First-principles data

Within r²SCAN+rVV10, K2PbCl6 [P-31m] is found to have a volume of 31 Å³/atom.
GaSe [P-3m1] was studied in r²SCAN+D4, where its volume equals 25 Å³/atom. Experiment gives GaSe (P63/mmc) a volume of 24.13 Å³/atom (diffraction).
Within r2SCAN meta-GGA, trigonal Cs2Rb2HgO2 [No. 156] is found to have a volume of 32 Å³/atom.
Within r2SCAN meta-GGA, PrRhAs [I41md] is found to have a volume of 22 Å³/atom.
tetragonal Mg2Ru2Ge [No. 127] was studied in r2SCAN meta-GGA, where its volume equals 17 Å³/atom.
triclinic KNbBr2Cl6 [No. 2] (without spin polarization) was studied in optB86b-vdW, where its volume equals 28 Å³/atom.
Tc3Pt4B2 [R-3m] was studied in DFT (PBEsol), where its volume equals 13 Å³/atom.
rhombohedral Ba3GeN3H [No. 160] was studied in HSE06 hybrid DFT, where its volume equals 21 Å³/atom.